Computed values

* α-cristobalite SiO₂ (P4₁2₁2, #92): HSE06@PBE theoretical lowest direct band-gap energy E_dir 7.432 eV [experiment: SiO2 (P42/mnm): optical gap = 8.75 eV (single crystal, 290 K, optical absorption threshold)]
* ordered GeS₀.₄Te₀.₆(010) (Cm, #8), 8.0 Å film: rSCAN ionisation energy 4.96 eV
* Mo₂GaC MAX phase, V_Mo× center, 32-atom cell: r2SCAN meta-GGA mean radial shift ⟨Δr⟩ of the defect's first neighbours (negative if inward) -0.089 angstrom, maximum host-atom displacement 0.092 angstrom
* La₂AuAgSb₄ (P4̄m2, #115), In_Ag center, 1 in 4: r2SCAN meta-GGA (remark: doubtful) D(E) averaged from about 0.4 eV below to about 0.4 eV above E_F 0.212 states/eV per atom
* ScHf₄N₅ (I4/m, #87): MACE-MPA-0 (machine-learned potential) c44 135.8 GPa, Poisson's ratio from the Hill-averaged bulk and shear moduli 0.266, longitudinal sound velocity v_l (polycrystalline) 6.299 km/s, transverse acoustic velocity v_T in polycrystalline form 3.557 km/s, elastic Debye temperature θ_D 520.7 K
* TiTaRu2 (P4/mmm), (110) surface, 8.7 Å film: DFT (PBEsol) (remark: doubtful) D(E) averaged from about 0.2 eV below to about 0.2 eV above E_F 0.726 states/eV per atom
* HfZrTiN₃ (C2, #5), O_N center (site 2 of 3), 1 in 15: r2SCAN meta-GGA substitution energy -1.59 eV
* wolframite NiWO₄(001), 7.3 Å film: SevenNet-l3i5 (machine-learned potential) (remark: not the ground state) surface energy 1.25 J/m^2
* monoclinic ZrO2 (P21/c), (010) surface, 5.2 Å film: DFT (PBEsol) theoretical lowest direct band-gap energy E_dir 2.247 eV [experiment: bulk ZrO2 (monoclinic, P21/c): smallest direct gap = 5.3 eV (electron energy loss spectroscopy)]
* ordered W₀.₅Mo₀.₅O₃ (Pm, #6), atomically thin sheet, 2 layers: PBE0@PBE theoretical lowest direct band-gap energy E_dir 3.869 eV
* NiSi₂(111) (Fm3̄m, #225), 12.4 Å film: DFT-LDA WF 4.65 eV [experiment: NiSi2 (Fm-3m): work function = 5.03 eV]
* AlN (Fm-3m): DFT (PBE) longitudinal sound velocity v_l (polycrystalline) 11.55 km/s, transverse acoustic velocity v_T in polycrystalline form 7.373 km/s, elastic Debye temperature θ_D 1187 K [experiment: AlN (P63mc): longitudinal speed of sound = 10400 m/s (single crystal, thickness extensional mode), transverse speed of sound = 6.396 km/s (single crystal, average of measured single-crystal elastic constants), Debye temperature = 1150 K (298 K)]